{"formula": "Hg2SrSi2", "sg": "Imm2", "case": "(001) plane strained biaxially by -2.4%", "xc": "PBE", "V/N [Å^3/atom]": 23.1}
{"formula": "4H-SiC", "case": "(0001) plane strained biaxially by +1%", "measured": "unstrained SiC (R3m): volume = 10.33 Å³/atom (diffraction)", "xc": "PET-OMAD-S (machine-learned potential)", "V/N [Å^3/atom]": 10.5}
{"formula": "AlIn2P3", "sg": "P3m1", "xc": "PBE", "V/N [Å^3/atom]": 24.4}
{"formula": "Al2NiCo", "sg": "Cmcm", "case": "(001) plane strained biaxially by +1%", "xc": "MACE-MPA-0 (machine-learned potential)", "V/N [Å^3/atom]": 12.0}